Calculated properties

In experiments on BN (P63/mmc), the volume is 9.04 Å³/atom (diffraction). Within GFN1-xTB (tight binding), h-BN is found to have a V/N of 9 Å^3/atom.

Within DFT-PBEsol, ordered CuS<sub>0.5</sub>Te<sub>0.5</sub> [Cm] is found to have a near-Fermi-level density of states (DOS, window half-width ≈ 0.4 eV) of 0.721 states/eV per atom.